Calculated properties

Calculations on Na2H2OTe [Pm, no. 6] with PBEsol yield an atomic volume of 17.7 Å^3/atom.
With PET-OMAD-S (machine-learned potential), we obtain for NbTaLiNaO6 [C2, no. 5] an atomic volume of 12.9 Å^3/atom.
Calculations on CoNiSi4 [R-3m] (+3% biaxial strain in the (0001) plane) with GFN1-xTB (tight binding) yield an atomic volume of 14.7 Å^3/atom.
Calculations on WTaCuAl5 [P4/mmm] with PBE yield an atomic volume of 15.3 Å^3/atom.
With GFN1-xTB (tight binding), we obtain for NiSi [Pmmn] (at 12 GPa) (remark: doubtful: it relaxed to a cell whose proportions differ from the given one's by over 8%) an atomic volume of 12.1 Å^3/atom. Experimentally, NiSi (Pnma) at ambient pressure has a volume of 12.15 Å³/atom (diffraction).
Calculations on CuNiTi2 [P2_1/m, no. 11] with EAM (force field) yield an atomic volume of 14.5 Å^3/atom.
Calculations on CdZnTe2 [P-4m2, no. 115] (at 3 GPa) with LDA yield an atomic volume of 28.0 Å^3/atom.
Calculations on ZnCu2 [I4/mmm] with PBE yield an atomic volume of 12.7 Å^3/atom.